Al2SiO5 [Cmcm], (001) surface, 4.5 Å film by HSE06@PBE => calculated minimum direct energy gap 4.623 eV; vs measured: bulk Al2SiO5 (Pnma): band gap 9.1 eV (single crystal, XPS valence edge plus core-level electron energy loss onset)